Ho2SbO2 [I4/mmm]; MACE-MPA-0 (machine-learned potential); volume 19 Å³ per atom
ordered Rb0.8K0.2F [I4/m]; DFT (r2SCAN); volume 22 Å³ per atom
Mn2FePtNi4 [Cmmm]; hybrid DFT (HSE06); volume 13 Å³ per atom
CaC2-type BaO2; r2SCAN+D3(BJ); volume 16 Å³ per atom [measured: volume 16.52 Å³/atom (diffraction)]
Na2LiAu3C6 [R32]; DFT (PBEsol); volume 19 Å³ per atom
ZrNi2Si6 [Immm]; DFT (PBEsol); volume 15 Å³ per atom
Mg2CdY3Cu3 [Amm2]; HSEsol; volume 21 Å³ per atom
RbLiZnTe2 [I-4m2]; DFT (r2SCAN); volume 30 Å³ per atom
Ca4Zn2N2BiSb [I4/mmm]; DFT (PBEsol); volume 20 Å³ per atom
ScAsSe [Pnma]; r2SCAN+D3(BJ)-ATM; volume 19 Å³ per atom
Sc3Au2Al3Zn [Cm]; MACE-MPA-0 (machine-learned potential); volume 18 Å³ per atom
Cs2PdS2 [Immm]; hybrid DFT (HSE06); volume 29 Å³ per atom